Simulation summary

formula  symmetry  case  theory  remark  mean atomic volume [Å3/atom]  observed
Hg3MgSe4  No. 221  -  GGA-PBEsol  -  22  -
Si2GeSn  No. 8  -0.5% uniaxial strain along [010]  HSE06 hybrid DFT  -  25  -
mercuric oxide (HgO)  No. 154  -  r2SCAN meta-GGA  -  17  HgO (Imm2): volume = 16.13 Å³/atom (diffraction)
GaSc4C2Sb  No. 187  -  MACE-MPA-0 (machine-learned potential)  -  18  -
HfWS2Te2  P3m1  -  rVV10  -  24  -
ZnFeMn2  No. 123  -  r2SCAN meta-GGA  doubtful: it relaxed to a cell whose proportions differ from the given one's by over 8%  14  -
Pd3Nb2  No. 71  -  r2SCAN meta-GGA  -  16  -
Al5ScN6  No. 156  +1.5% biaxial strain in the (0001) plane  r2SCAN meta-GGA  -  11  -
Ag3Pd4  No. 139  -  HISS  -  16  -
NiAg  No. 221  -  GGA-PBEsol  -  13  -
InAu2PdSb  No. 156  -  HSE06 hybrid DFT  -  21  -
Ga3InSb4Se4  No. 8  -  DFT-LDA  -  29  -
bismuth indate (BiInO3)  No. 8  -  GGA-PBEsol  -  16  BiInO3 (Pna21): volume = 13.99 Å³/atom (diffraction)
Ni2AlCo3  No. 156  -  r2SCAN meta-GGA  -  11  -
cadmium aluminum selenide (CdAl2Se4)  No. 111  -  PET-OMAD-S (machine-learned potential)  -  25  CdAl2Se4 (I-4): volume = 25.20 Å³/atom (diffraction)
CuWTi  No. 129  +2.4% biaxial strain in the (110) plane  r2SCAN meta-GGA  -  15  -
InCuNi2  No. 123  -  OFR2  -  13  -
Li2AgAsS4  I-42m  -  optPBE-vdW  -  21  -
FeLa3Ge  No. 99  -  r2SCAN+rVV10  -  27  -
2H-tungsten disulfide  -  -  HSE06+D3  -  18  volume = 17.68 Å³/atom (diffraction)
Au5Y  No. 189  -  OFR2  -  19  -
ScRhZn4  F-43m  +2.4% uniaxial strain along [001]  BLYP  -  15  -
InCuSb  No. 129  -  rSCAN  -  22  -
cadmium diarsenide (CdAs2)  No. 98  -1.6% uniaxial strain along [110]  r2SCAN meta-GGA  -  25  -
AgCu  No. 129  -  r2SCAN meta-GGA  -  14  -
InHg2AgSe4  No. 121  -3% biaxial strain in the (001) plane  PET-MAD-S 1.6 (machine-learned potential)  -  28  -
RhAgSe2  No. 166  -  HSE06 hybrid DFT  -  20  -
gallium arsenide (GaAs)  No. 194  -  GGA-PBEsol  -  19  GaAs (F-43m): volume = 22.59 Å³/atom (diffraction)
Al6PAs3Sb2  No. 156  -  PET-OMat-S (machine-learned potential)  -  25  -
Ga3Pd2Ca  No. 191  -  r2SCAN+SOC  -  18  -
Zn2HgCdTe4  No. 111  -  vdW-DF-cx  -  32  -
Ga7P4Sb3  No. 160  -  r2SCAN meta-GGA  -  24  -